1. ScVB4 (Immm, orthorhombic), on the lattice of ScTaB4: hybrid DFT (HSE06) density of states within about 0.2 eV of the Fermi level 0.175 states/eV per atom
2. Zr2VB4 (Immm), on the lattice of Ta2VB4: DFT (r2SCAN) density of states within about 0.2 eV of the Fermi level 0.354 states/eV per atom
3. FrAgF5 (C2/m, monoclinic): hybrid DFT (HSE06) density of states within about 0.2 eV of the Fermi level 0.060 states/eV per atom
4. ZrHfN2 (R-3m, rhombohedral), on the lattice of YHfN2: hybrid DFT (HSE06) density of states within about 0.2 eV of the Fermi level 0.302 states/eV per atom, mean Fermi velocity 8.312 10⁵ m/s
5. Ta2AuGa (Cmm2, orthorhombic): rSCAN density of states within about 0.2 eV of the Fermi level 0.454 states/eV per atom, mean Fermi velocity 4.527 10⁵ m/s
6. VCu (P21/m, monoclinic): hybrid DFT (HSE06) density of states within about 0.2 eV of the Fermi level 0.560 states/eV per atom
7. Sr2NiCuSb2 (P-6m2, hexagonal), +2.4% biaxial strain in the (0001) plane: WC density of states within about 0.2 eV of the Fermi level 0.707 states/eV per atom
8. CuNb2S5O (P1, triclinic), +1.5% uniaxial strain along [010]: r2SCAN+rVV10 density of states within about 0.2 eV of the Fermi level 0.271 states/eV per atom, energy relative to the unstrained cell 0.757 meV/atom, uniaxial stress, positive in tension 0.761 GPa
9. W2TiSiC4 (P3m1, trigonal), +1% biaxial strain in the (0001) plane: hybrid DFT (HSE06) density of states within about 0.2 eV of the Fermi level 0.362 states/eV per atom, energy relative to the unstrained cell 2.761 meV/atom, mean in-plane stress, positive in tension 3.493 GPa
10. In2AlP3 (Cm, monoclinic): DFT (r2SCAN) density of states within about 0.2 eV of the Fermi level 0.301 states/eV per atom
11. Ga3Al2N4P (R3m), +1% biaxial strain in the (10-10) plane, other dimensions held: DFT (r2SCAN) density of states within about 0.2 eV of the Fermi level 0.061 states/eV per atom, energy relative to the unstrained cell 2.979 meV/atom, mean in-plane stress, positive in tension 3.825 GPa
12. TiPd2Cd (P4/mmm): vdW-DF-cx density of states within about 0.2 eV of the Fermi level 0.838 states/eV per atom, mean Fermi velocity 3.172 10⁵ m/s
13. WTa2S5Te (Cm, monoclinic): DFT (r2SCAN) density of states within about 0.2 eV of the Fermi level 0.293 states/eV per atom
14. Pd4AuIn (C2/m, monoclinic), at 6 GPa: TM density of states within about 0.2 eV of the Fermi level 0.450 states/eV per atom
15. SrRhGe3 (I4mm), at 10 GPa: AM05 density of states within about 0.2 eV of the Fermi level 0.316 states/eV per atom
16. BaCuZnAs2 (I-4m2): rSCAN density of states within about 0.2 eV of the Fermi level 0.404 states/eV per atom
17. AuAgIn3Sn (Pmm2, orthorhombic), at 4.5 GPa: GAM density of states within about 0.2 eV of the Fermi level 0.374 states/eV per atom
18. LaNiAl2 (Cmcm): vdW-DF-C09 density of states within about 0.2 eV of the Fermi level 0.621 states/eV per atom
19. W2Nb2CN (P3m1, trigonal): DFT-PBEsol density of states within about 0.2 eV of the Fermi level 0.487 states/eV per atom, shear modulus (Hill average) 140.8 GPa, Young's modulus (Hill average) 362.3 GPa, elastic constant C11 478.9 GPa, elastic constant C12 146.9 GPa, elastic constant C13 203.8 GPa
20. Ga2AlAs2Sb5 (R3m, rhombohedral): DFT-PBEsol density of states within about 0.2 eV of the Fermi level 0.140 states/eV per atom
21. SnS3 (P4/mmm, tetragonal): DFT (LDA) (remark: doubtful) density of states within about 0.2 eV of the Fermi level 0.574 states/eV per atom, mean Fermi velocity 8.128 10⁵ m/s
22. WVS3Se (P3m1, trigonal), +0.5% biaxial strain in the (0001) plane: r2SCAN+D3(BJ) density of states within about 0.2 eV of the Fermi level 0.231 states/eV per atom, spin polarisation near the Fermi level -64.78 %, largest spin moment on one atom 0.947 μB, energy relative to the unstrained cell 0.757 meV/atom, mean in-plane stress, positive in tension 1.262 GPa
23. BaAgGa3 (I4mm, tetragonal), +0.8% biaxial strain in the (001) plane: DFT-PBEsol density of states within about 0.2 eV of the Fermi level 0.428 states/eV per atom, energy relative to the unstrained cell 0.526 meV/atom, mean in-plane stress, positive in tension 0.579 GPa
24. CaMn2Bi2 (I4/mmm, tetragonal), at 0.5 GPa: PBEsol+SOC density of states within about 0.2 eV of the Fermi level 0.257 states/eV per atom, largest spin moment on one atom 3.774 μB, largest orbital moment on one atom, in size 0.091 μB [lab value: CaMn2Bi2 (trigonal CaAl2Si2-type, P-3m1) at ambient pressure: ordered moment = 3.85 μB (for Mn, neutron diffraction)]